HSE predicts that lanarkite (Pb2O(SO4)) has a heat of formation of -1.41 eV per atom. In the lab, Pb2O(SO4) (C2/m) shows a formation enthalpy of -1182 kJ/mol (lanarkite, 298 K). r²SCAN+rVV10 predicts that Ba5SbTe2I2 (space group C2/m, #12) has a theoretical density of 5.07 g/cm^3, a ΔE vs. competing phases of 6 meV/atom, a cohesion energy of 4.03 eV per atom and a total density of states (TDOS) at EF of 0.29 per eV per atom. the bands' velocities (r²SCAN, with PBEsol's spin-orbit correction) predicts that YPb2 (space group Cmcm) has a ħω_p (r2SCAN, incl. any SOC correction) of 4.21 eV. AMSET without the carriers' screening of phonons (r²SCAN's bands fitted to HSE06's, with spin-orbit coupling) predicts that Th2N2S (space group P-3m1, #164) has a POP share of the total electron scattering rate at 600 K (pure crystal) of 99 %, a thermoelectric power factor (PF) anisotropy ratio, best/worst axis, with electron doping optimised for the best axis (AMSET, T = 600 K) of 1.4, a peak n-type thermoelectric power factor S²σ at 600 K along the most favorable axis, from AMSET of 6.8 μW/(cm K²), a σ (AMSET, ne = 10¹⁹ cm⁻³, T = 600 K) of 20 S/cm and an AMSET-calculated mobility at 600 K for an electron concentration of 10¹⁹ cm⁻³ of 13 cm²/Vs. r²SCAN predicts that a (11-26)-oriented NiTi3S6 surface (space group R-3, #148) has a surface energy γ of 0.38 J m⁻². r²SCAN gives NdTaO4 (space group P2_1/c, #14) a lattice contribution to the thermal conductivity along a at 300 K (Boltzmann transport, r2SCAN functional) of 1.95 W/m·K, a lattice thermal conductivity along the b axis at 300 K (BTE, r2SCAN) of 3.23 W/m·K, a κph ∥ c (300 K, BTE, r2SCAN) of 4.37 W/m·K, a cutoff MFP giving half of the total lattice thermal conductivity at 300 K by the BTE with the r2SCAN meta-GGA of 11.8 nm, an isotopically pure average lattice thermal conductivity at 300 K (r2SCAN, BTE) of 3.20 W/m·K and a τ_4ph⁻¹/τ_tot⁻¹ for heat-carrying modes (r2SCAN-BTE, T = 300 K) of 10.2 %. r²SCAN gives MgTi5O11 (space group Cmc21) a magnetic moment of 0.00 Bohr magnetons per atom. r²SCAN predicts that ordered Zr0.25Ti0.75As (space group P3m1, #156) has a theoretical density of 6.14 g/cm^3, a ΔE vs. competing phases of 9 meV/atom, a cohesion energy of 5.02 eV per atom and a total density of states (TDOS) at EF of 0.44 per eV per atom. r²SCAN predicts that the (110) surface of lithiowodginite (LiTa3O8) has an IP of 8.95 eV. r²SCAN predicts that anhydrite (CaSO4) has a volume of 12.7 A^3/atom. Experiment gives it a volume of 12.73 Å³/atom (diffraction). strained cells' levels (r²SCAN, without spin-orbit coupling) gives Bi2Mg4O9 (space group P-3c1, #165) a CBM deformation potential E_def of 3.1 eV. HSE predicts that AgInSeS (space group I2_12_12_1, #24) has a largest principal value of the lattice thermal conductivity tensor at 300 K (HSE06, phonon BTE) of 1.48 W/m·K. HSE06, on the structure from r²SCANh predicts that TbSnO3Cl (space group C2/m, #12) has an ε∞ (HSE06) of 3.49. DD-RSH-CAM with spin-orbit coupling predicts that Ba2P2Se6 (space group P2_1/c, #14) has a calculated energy band gap of 3.70 eV. r²SCAN+U+rVV10 predicts that a (0001)-oriented CsBiMnCl6 surface (space group P312, #149) has a surface energy γ of 0.17 J m⁻². r²SCAN, with independent particles gives cubic NiAs2 an extinction coefficient k of the film at 193 nm of 1.97 and an optical constant n of the film at a wavelength of 193 nm of 1.17.